Crystal & Space group & System & experimental value & Method & Remark & Computed band gap Eg [eV] \\
\hline
Nb2S5 & I4/mmm, tetragonal & at 6 GPa & - & PBE & - & 0.0 \\
Mo2S2SeTe & P3m1 & -1.5% biaxial strain in the (0001) plane & - & GW (G0W0 from LDA) & doubtful & 0.9 \\
MgZn4O5 & I-4m2 & -4.5% biaxial strain in the (100) plane & Zn0.8Mg0.2O (alloy, wurtzite, P63mc): optical gap = 3.75 eV (film, 300 K, nominal composition, Mg fraction 0.1725 by EDX, Tauc plot of absorption) & PBE & - & 1.0 \\
ordered Ge0.25Si0.75O2 & Immm, orthorhombic & -1.5% (001) biaxial strain & - & HSE06@PBE & - & 6.2 \\
carbon & Fmmm, orthorhombic & [100] axis strained uniaxially by +2% & unstrained C (diamond, Fd-3m): band gap = 5.45 eV & LDA & - & 0.0 \\
zinc-blende ZnS & F-43m & - & band gap = 3.6 eV (sphalerite, at Γ) & GW (G0W0 from PBE) & - & 3.4 \\
ordered Mg0.5Zn0.5O & P3m1, trigonal & [0001] axis strained uniaxially by +0.8% & Mg0.5Zn0.5O (alloy): band gap = 4.5 eV (film, metastable solid solution) & LDA & - & 1.9 \\
InAl2GaAs3Sb & P1, triclinic & - & - & r2SCAN & - & 0.8 \\
BAs & P63/mmc & at 3 GPa & BAs (cubic (zinc blende), F-43m) at ambient pressure: band gap = 1.82 eV (single crystal, 300 K, UV-visible absorption) & r2SCAN & - & 0.0 \\
TaNb2N3 & Immm, orthorhombic & at 4 GPa & - & PBEsol & - & 0.0 \\
BiIn2GaS6 & R3, rhombohedral & - & - & HSE06@PBE & - & 1.6 \\
chalcopyrite silver gallium sulfide & I-42d, tetragonal & - & band gap = 2.75 eV (298 K) & revTPSS & - & 1.0 \\
silver nitrate & R-3c, rhombohedral & - & - & HSE06@PBE & - & 3.5 \\
MgLa2O4 & I4/mmm, tetragonal & - & - & PBE & - & 2.5 \\
PbCaTi2O6 & P4/mmm, tetragonal & at the lattice parameters of PbCaZr2O6 & - & HSE06 & - & 2.8 \\
WSeTe & P63mc, hexagonal & -0.75% (0001) biaxial strain & - & HSE06 & - & 1.1 \\